Simulation summary

Crystal, Symmetry, Case, Functional, Result, experimental value
LaNi4Si, Cmmm, -, DFT-PBEsol, density of states within about 0.2 eV of the Fermi level 0.614 states/eV per atom, -
Ag2HgSiSSe3, Cm, -, r2SCANh, calculated band gap 1.1 eV, -
gray arsenic, R-3m, -1% uniaxial strain along [1-100], vdW-DF3-opt2, volume 22 Å³/atom, "unstrained As (R-3m): volume = 21.33 Å³/atom (78 K, diffraction)"
Pb5HgSe3Te3, P3m1, -, LAK, calculated smallest direct gap 1.054 eV, -